Simulation summary

Ag2GeS3 (space group Cmc2_1, No. 36) by r2SCAN meta-GGA -> high-frequency dielectric constant ε_∞ (r2SCAN) 7.19
YPd4 (space group P4/m, No. 83) by r2SCAN, with independent particles -> k_film(365 nm) 2.98, thin-film refractive index (n) at λ = 365 nm 2.31
2H-NbTe2 (space group P6_3/mmc, No. 194) by rev-vdW-DF2 -> V/N 26.8 A^3/atom; vs experimental value: NbTe2 (C2/m): volume 26.20 Å³/atom (diffraction)
Ag2Ga2TeS3 (space group C2) by DD-RSH-CAM with spin-orbit coupling -> computed excess of the smallest direct bandgap over the fundamental bandgap at the DD-RSH-CAM level 0.00 eV
LuAl3C3 (space group P63/mmc), wavelength: 670, thickness: 2500, diameter: 30, bias: 5, gap: HSE06, bands: semilocal, permittivity: 25 by AMSET (on r2SCAN's bands) (remark: with an input set by hand) -> electron mobility in the photodiode 188.1 cm²/Vs, mobility μ_p of holes in the photodiode material 149.6 cm²/Vs
ScNiAl2 (041) surface (space group Cmcm, No. 63), spin-restricted by r2SCAN meta-GGA -> work function φ 3.92 eV
GaSiTe3 (space group P-31m, No. 162), start: HSE06 by GW (G0W0 from HSE06) -> computed bandgap 0.53 eV
Cu2HgIn2S5 (space group Cm) by r2SCAN meta-GGA -> V/N 22.1 A^3/atom
Ca2Au6Si (space group Fm-3m) by r2SCAN, with independent particles -> k_film(365 nm) 2.08, thin-film refractive index (n) at λ = 365 nm 0.95
GdS2 (space group P21/c) by r2SCAN meta-GGA -> computed bandgap 0.73 eV
TlSeS (110) surface (space group C2, No. 5) by r2SCAN+rVV10 -> specific surface energy 0.29 J/m2
CuMg2AlSe4 (space group I-42m, No. 121) by DD-r2SCANH with spin-orbit coupling -> E_g^dir − E_g (DD-r2SCANH) 0.00 eV
Ba3Ca3Sb2N2 (space group P63/mmc) by HSE06 hybrid DFT -> computed bandgap 1.40 eV
chalcopyrite-type BeSiP2 by Boltzmann equation in r2SCAN -> relative coherence contribution to the lattice thermal conductivity at room temperature (BTE, r2SCAN) 0.40 %, max-to-min anisotropy ratio of the phonon thermal conductivity at room temperature from r²SCAN BTE calculations 1.06, smallest principal value of the lattice thermal conductivity tensor at room temperature from the Boltzmann transport equation with r²SCAN 124.00 W/(m K), r2SCAN average phonon linewidth-to-frequency ratio at room temperature 0.2 %, κ_l,avg (300 K, phonon BTE, r2SCAN) 126.34 W/(m K)
Ag2MgGeS4 (space group I-4, No. 82) by HSE06 hybrid DFT -> total magnetic moment per atom 0.00 μ_B/atom
Ca3Ag2In9 (space group Immm) by r2SCAN meta-GGA -> crystal density 6.51 g/cm^3, decomposition energy (negative if stable) 18 meV atom⁻¹, cohesion energy 2.79 eV atom⁻¹, N(E_F) 0.23 per eV per atom
IO3 (space group P-1, No. 2) by Boltzmann equation in r2SCAN+D4 -> relative coherence contribution to the lattice thermal conductivity at room temperature (BTE, r2SCAN) 6.45 %, κ_l,avg (300 K, phonon BTE, r2SCAN) 3.36 W/(m K), mean phonon Γ/ω (r2SCAN+vdW, 300 K) 1.9 %, smallest principal value of the lattice thermal conductivity tensor at room temperature from the Boltzmann transport equation with r²SCAN 1.48 W/(m K), r2SCAN+rVV10 anisotropy ratio (max/min) of the lattice thermal conductivity at room temperature 3.34
Cd3BeS4 (space group Pmn2_1, No. 31), temperature: 900, bands: hse06, carriers: holes, doping: 19 by derived from AMSET without the carriers' screening of phonons (r2SCAN's bands fitted to HSE06's, with spin-orbit coupling), and from the phonons' Boltzmann equation (r2SCAN+rVV10) -> dimensionless figure of merit at 900 K, optimized over hole concentration, with the phonon thermal conductivity scaled from 300 K 0.376
chalcopyrite MgSnSb2, gap: HSE06, wavelength: 589, thickness: 500 by r2SCAN+rVV10 -> computed Kane energy at the minimum direct band gap 3.86 eV
Cd3AlO4 (space group I-42m) by r2SCAN meta-GGA -> formation energy -1.73 eV atom⁻¹
Sc2BeSi3 (space group P6/mmm, No. 191), spin-orbit: if heavy by r2SCAN meta-GGA -> Allen-Dynes logarithmic average frequency ω_ln (r2SCAN, any SOC correction included) 29.4 meV, product λ⟨ω²⟩ of EPC constant and mean square phonon frequency 256 meV²
Bi4Te3S3 (space group R3m, No. 160) by derived from AMSET without the carriers' screening of phonons (r2SCAN's bands fitted to HSE06's, with spin-orbit coupling), and from the phonons' Boltzmann equation (r2SCAN+rVV10) -> maximum n-type thermoelectric figure of merit at 600 K (κ_L scaled from 300 K) 0.115
IrPdB (space group Fdd2) by r2SCAN meta-GGA -> formation energy -0.31 eV atom⁻¹
CaSiO3 (space group I41/a) by r2SCAN meta-GGA -> phonon mean free path at 50% cumulative lattice thermal conductivity at room temperature (BTE, r2SCAN) 47.2 nm, four-phonon contribution to the total scattering rate of heat-carrying phonons at room temperature (BTE, r2SCAN) 4.4 %
BaGe6N8 (space group Imm2, No. 44) by r2SCAN meta-GGA -> G 79 GPa, modulus of elasticity 197 GPa
Dy2NiAs2 (space group P6_3/mmc, No. 194) by r2SCAN meta-GGA -> G 55 GPa, modulus of elasticity 141 GPa
Mg2CdZn2Te5 (space group I-4m2, No. 119) by a fit to the RPA's screening (on r2SCAN's bands) -> inverse screening length μ 1.13 Å⁻¹
Cu2CoSiO5 (space group P2_1, No. 4) by r2SCAN+U -> V/N 11.0 A^3/atom
CsGeB3O7 (space group Pna21) by r2SCAN meta-GGA -> K_0 34 GPa
B2 OsAl (211) surface by DFT (PBEsol) -> work function φ 4.96 eV
TiFeNi6 (space group Fm-3m, No. 225), double counting: fixed, bands: r2scan, kelvin: 600 by r2SCAN+DMFT at 600 K with a fixed double counting, paramagnetic, with an assumed rate for phonons (remark: sensitive to the assumed scattering) -> DFT+DMFT thermopower S(600 K) 30.8 μV/K
Na2Ni3O5 (space group P-1, No. 2), temperature: 300, mass of: Na, mass: 7.0 by Boltzmann equation in r2SCAN+U, with Na's mass set to 7 (remark: without scattering by spins) -> b-axis lattice thermal conductivity κ_l at room temperature from Boltzmann transport theory in r2SCAN+U, with one element assigned a different mass 8.88 W/(m K), κ_ph ∥ c (300 K, phonon BTE, r2SCAN+U, mass of one atomic species changed) 7.39 W/(m K)